DFT results

With Hartree-Fock, we obtain for the scandium copper indium oxide Sc₂CuInO₅ [P3m1] a computed energy gap of 7.72 eV.
Calculations on Zr3Ta3In2 [I4mm] with DFT-r2SCAN yield a crystal density of 10.54 g cm⁻³, a mean nearest-neighbour distance of 2.937 angstrom, a unit-cell parameter a of 4.967 angstrom, a c lattice constant of 13.36 angstrom and an average Zr-site bond length (9 nearest neighbors) of 3.022 angstrom.
Calculations on the Sc-Fe-Cu compound Sc₃Fe₂Cu [P4/mmm] with DFT-PBEsol yield an average DOS within approximately ±0.2 eV of the Fermi level of 0.913 states/eV per atom.
With DFT-PBEsol, we obtain for the nickel niobium germanide NiNbGe₂ [P4/nmm] (spins alternating (100) planes) (remark: doubtful: the average over energy may be far from the value at the Fermi level itself, and can even change the other way) an average DOS within approximately ±0.4 eV of the Fermi level of 0.612 states/eV per atom.
Calculations on KAg₃ZnC₆N₆ [P312] (on the lattice of KAg3CdC6N6) with HLE16 yield a hole effective mass mh* harmonically averaged over directions of 1.953 m_0.
With DFT-PBEsol, we obtain for the Li-Bi compound LiBi [P6₃/mmc] (remark: doubtful) an average DOS within approximately ±0.2 eV of the Fermi level of 0.381 states/eV per atom.
Calculations on the Hf-Ru-Cu compound HfRu₂Cu [P4/mmm] with DFT (LDA) yield a V/N of 14.0 Å^3/atom.
Calculations on Cu₄Ba₂SrCaBi₄ [C2/m] with SevenNet-0 (machine-learned potential) yield a shear modulus (VRH average) of 14.29 GPa, a Young's modulus (Voigt–Reuss–Hill average) of 38.10 GPa, a ν (Hill average) of 0.333, a vL (polycrystal) of 2.831 km s⁻¹, a transverse sound velocity vt of the polycrystalline aggregate of 1.416 km s⁻¹ and a Debye temperature (elastic) of 153.9 K.
With PET-OMAD-S (machine-learned potential), we obtain for In₆GaP₆Sb [R3m] a V/N of 25.8 Å^3/atom.
Calculations on the Ru-Ir compound RuIr₈ [I4/mmm] with DFT-PBEsol yield a V/N of 14.0 Å^3/atom.
Calculations on Ba₄Al₆O₁₂Se [I4̄3m] with DFT-r2SCAN yield an electron effective mass m* of 0.41 m_0.
With DFT-HSE06, we obtain for the Ta-Co-Ni compound Ta₄CoNi [Cccm] an average DOS within approximately ±0.4 eV of the Fermi level of 0.623 states/eV per atom.
With PBE0, we obtain for the rubidium iron gallium fluoride RbFeGaF₆ [P312] a total magnetic moment per atom of 0.44 μ_B/atom.
Calculations on the Rh-Co-Ni-Ga compound RhCo₃Ni₂Ga₆ [I4/mmm] (+3% biaxial strain in the (110) plane) with DFT-HSE06 yield an average DOS within approximately ±0.4 eV of the Fermi level of 0.233 states/eV per atom, a spin polarization ratio near the Fermi energy of 4.91 % and a maximum atom-resolved spin moment of 1.595 Bohr magnetons.
With DFT-r2SCAN, we obtain for Ba3SrNi4O8 [Imm2] (+1% uniaxial strain along [001]) a computed minimum direct band gap of 0.770 eV.
Calculations on KSrP [P4/nmm] with DFT-HSE06 yield a V/N of 36.0 Å^3/atom.
Calculations on the zirconium tungsten titanium carbide Zr₂W₃TiC₆ [P4mm] with DFT-PBEsol yield a computed energy gap of 0.00 eV.
With r2SCAN+D3(BJ)+SOC, we obtain for beta-O (at 1.5 GPa) a total magnetic moment per atom of 1.00 μ_B/atom.
With DFT-PBEsol, we obtain for alpha-AlH₃ (at 20 GPa) an electron effective mass m* of 0.33 m_0.
With DFT-r2SCAN, we obtain for TaMoO5 [P4/nmm] a V/N of 13.9 Å^3/atom.
Calculations on ordered VSe₁.₅Te₀.₅ [R3m] with r2SCAN+rVV10 yield an average DOS within approximately ±0.2 eV of the Fermi level of 0.146 states/eV per atom, a spin polarization ratio near the Fermi energy of 61.76 %, a shear modulus (VRH average) of 24.67 GPa, a Young's modulus (Voigt–Reuss–Hill average) of 61.88 GPa, a C11 of 128.4 GPa and a C12 of 41.26 GPa.
With DFT-HSE06, we obtain for the Ti-Al compound Ti₃Al [P6₃/mmc] (-1.2% biaxial strain in the (10-10) plane) a V/N of 16.2 Å^3/atom. Experimentally, unstrained Ti3Al (P63/mmc) has a volume of 16.72 Å³/atom (300 K, diffraction).
Calculations on FeTe5 [Cmmm] with SevenNet-0 (machine-learned potential) (remark: doubtful: it relaxed to a cell whose proportions differ from the given one's by over 8%; without LO-TO splitting) yield a highest optical phonon frequency at Γ of 212 cm⁻¹.
Calculations on the magnesium vanadium oxide MgV₂O₅ [Cmcm] (at 3 GPa) with DFT-r2SCAN yield a unit-cell parameter a of 3.654 angstrom, a b-axis lattice constant of 9.890 angstrom, a c lattice constant of 10.88 angstrom, a crystal density of 3.482 g cm⁻³, a mean nearest-neighbour distance of 1.796 angstrom and a smallest first-neighbour distance of magnesium of 2.002 angstrom. Experimentally, MgV2O5 (Cmcm) has a = 3.692 Å (X-ray diffraction, on the paper's own axes).
With DFT (LDA), we obtain for the sodium chromium sulfide NaCrS₂ [P3̄m1] (on the lattice of NaRhS2) a maximum atom-resolved spin moment of 3.002 Bohr magnetons. Measurements on unstrained NaCrS2 (O3-type layered, rhombohedral, R-3m) find an ordered moment of 3 μB (for Cr, quoted experimental value).
Calculations on Na₂H₁₁PO₈ [Pmn2₁] (+1.5% uniaxial strain along [100]) with PET-OMat-S+D3(BJ) (machine-learned potential) (remark: without LO-TO splitting) yield a highest optical phonon frequency at Γ of 3508 cm⁻¹.
With SevenNet-0 (machine-learned potential), we obtain for the Y-Pt-Hg compound Y₃Pt₂Hg₃ [P6̄2m] a V/N of 23.5 Å^3/atom.
Calculations on the niobium tungsten nickel germanide NbW₃Ni₄Ge₄ [Pm] (+0.75% biaxial strain in the (001) plane) with DFT-PBEsol yield an average DOS within approximately ±0.4 eV of the Fermi level of 0.480 states/eV per atom, a strain-induced change in total energy of 1.544 meV/atom and an average in-plane stress (σxx + σyy)/2 (tensile > 0) of 2.512 GPa.
Calculations on the mercury thallium lead bromide HgTl₂PbBr₄ [C2/m] with GLLB-SC yield a computed minimum direct band gap of 3.736 eV.
With DFT-PBEsol, we obtain for the nickel silicide Ni₇Si [Fm3̄m] a V/N of 10.4 Å^3/atom.
With GAM, we obtain for LiSeAsS [Cm] (remark: doubtful) an electron effective mass m* of 0.17 m_0.
With MACE-MPA-0 (machine-learned potential), we obtain for the Fe-Cu-Zn compound FeCu₂Zn [P4/mmm] a formation energy from the elements of 0.04 eV/atom.